Calculated properties

With DFT (PBE), we obtain for a neutral Ti_Ta center in TiTaSi4 (titanium tantalum silicide) (F222) (36 atoms/cell) an avg. 1NN radial relaxation around the defect (+ outward, − inward) of -0.025 Å and a maximum atomic displacement in the host lattice of 0.049 Å.
With DFT (PBE), we obtain for a neutral V_O center in niobium monoxide (Pm-3m) (supercell size: 24 atoms, chemical potential limit: O-rich) (remark: doubtful: it includes the strain energy of another functional's geometry) an E_f of 5.59 eV.
With DFT (PBEsol), we obtain for Na8CdSb3 (Cm) (close pair) a shortest Cd–Cd distance of 3.519 Å.
With SevenNet-l3i5 (machine-learned potential), we obtain for nickel trialuminide (11-20) (R-3m) (4.3 Å thick) a surface energy γ of 1.30 J/m2.
With DFT (PBEsol), we obtain for a Sb_Si center (site 2 of 2) in ordered Ge0.875Si0.125 (P3m1) (substitution level 1/6) an energy of substitution of 0.65 eV.
Calculations on a Ga_Si center (10-fold site) in Zr2TiNiSi4 (zirconium titanium nickel silicide) (Pm) (12.5% Ga doping) with DFT (PBEsol) yield a near-Fermi-level density of states (DOS, window half-width ≈ 0.4 eV) of 0.536 states/eV per atom.
With PBE+D3(BJ), we obtain for GaAlNAs (11-20) (P3m1) (5.4 Å thick) (remark: doubtful: it includes the strain energy of another functional's geometry) a surface energy γ of 0.69 J/m2.
With AM05, we obtain for RuIrGeSi (110) (P4mm) (4.1 Å thick) a near-Fermi-level density of states (DOS, window half-width ≈ 0.2 eV) of 0.904 states/eV per atom.
With r2SCAN meta-GGA, we obtain for the (010) surface of Ca2In (Pnma) (8.0 Å film) (remark: doubtful: it includes the strain energy of another functional's geometry) a surface energy γ of 0.73 J/m2.
With MACE-MPA-0 (machine-learned potential), we obtain for WGeSi (Fmm2) a G_VRH of 157.4 GPa, a polycrystalline Young's modulus (Hill) of 383.7 GPa, a ν (Hill average) of 0.219, a longitudinal sound velocity vl (polycrystalline) of 6.316 km s⁻¹, a transverse elastic wave velocity in the polycrystal of 3.789 km s⁻¹ and a ΘD (elastic) of 513.3 K.
With PBE+D3(BJ), we obtain for 1T-TiSe2 (P-3m1) a mean atomic volume of 20.5 Å³ per atom. In experiments on TiSe2 (P-3m1), the volume is 21.60 Å³/atom (diffraction).
With DFT (PBE), we obtain for B19 TiPd (001) (Pmma) (9.8 Å thick) a work function Φ of 3.91 eV.